PET-MAD-S 1.6 (machine-learned potential) gives CsIn5Bi2 [P3m1] a volume of 37 A^3/atom.
r²SCAN+D3(BJ) gives tetragonal ordered InP0.2As0.8 [I-4m2, no. 119] a volume of 28 A^3/atom.
PET-OMat-S (machine-learned potential) predicts that Zr3N2 [R-3c] has a volume of 15 A^3/atom.
HSE06 predicts that Mn3Co4Si [I4/mmm] (remark: doubtful) has a volume of 13 A^3/atom.
r²SCAN gives rhombohedral Ru-Pt compound RuPt [R-3m, no. 166] a volume of 14 A^3/atom.
rVV10 gives ZrAs2O6F2 [P-3m1] (at 6 GPa) a volume of 12 A^3/atom.
EAM (force field) predicts that B2 nickel monoaluminide [Pm-3m, no. 221] ([110] axis strained uniaxially by -1%) has a volume of 11 A^3/atom. Measurements on unstrained NiAl (Pm-3m) find a volume of 11.96 Å³/atom (diffraction).
MACE-MPA-0 (machine-learned potential) predicts that tetragonal Mg6CdZnS8 (magnesium cadmium zinc sulfide) [P4/mmm, no. 123] has a volume of 18 A^3/atom.
HSE06 predicts that orthorhombic ordered SrSe0.25Te0.75 [Cmmm, no. 65] has a volume of 36 A^3/atom.
BEEF-vdW gives double perovskite Sr2AlTaO6 [Fm-3m] (-1.2% uniaxial strain along [001]) a volume of 12 A^3/atom.
LDA gives PbB2ZrSO5 [P1] a volume of 13 A^3/atom.
PBEsol predicts that AlBP2 [P3m1] (at 10 GPa) has a volume of 15 A^3/atom.
HSE06 gives rhombohedral Hf-Mn-Ir compound Hf2Mn3Ir [R-3m, no. 166] ((11-20) biaxial strain, ε = -2%) (remark: not the ground state) a volume of 16 A^3/atom.
PBEsol predicts that monoclinic In3YSb2Te6 [Cm, no. 8] has a volume of 32 A^3/atom.
AM05 predicts that monoclinic sodium ozonide (NaO3) [P21, no. 4] has a volume of 14 A^3/atom. Experiment gives NaO3 (Imm2) a volume of 13.33 Å³/atom (diffraction).
PBEsol predicts that tetragonal V-Ni compound V3Ni2 [I4/mmm, no. 139] ([001] axis strained uniaxially by +2%) has a volume of 12 A^3/atom.
CHGNet 0.3.0 (machine-learned potential) gives orthorhombic TiGaSi (titanium gallium silicide) [Cmcm, no. 63] ([010] axis strained uniaxially by +0.8%) a volume of 15 A^3/atom.
BEEF-vdW predicts that tetragonal Ag2Bi2O2SSe [P4mm, no. 99] has a volume of 19 A^3/atom.
SevenNet-0 (machine-learned potential) predicts that β-Co2As2O7 [C2/m] (at 5 GPa) has a volume of 12 A^3/atom. When Co2As2O7 (P-1) at ambient pressure is measured, the volume is 11.81 Å³/atom (295 K, diffraction).
r²SCAN predicts that monoclinic copper gallium oxide (CuGaO2) [C2/m, no. 12] has a volume of 11 A^3/atom. In the lab, CuGaO2 (R-3m) shows a volume of 11.32 Å³/atom (diffraction).
LDA predicts that triclinic YPSe4 [P-1, no. 2] (under 0.5 GPa) has a volume of 25 A^3/atom.
PBEsol gives CuPt2Zn [I-4m2] a volume of 14 A^3/atom.
PBEsol predicts that tetragonal calcium metatantalate (CaTa2O6) [P4/mmm, no. 123] has a volume of 13 A^3/atom. As measured, CaTa2O6 (Pnma) has a volume of 12.41 Å³/atom (diffraction).
PBEsol gives orthorhombic Si2CSn [Fmm2, no. 42] ((010) biaxial strain, ε = -3%) a volume of 18 A^3/atom.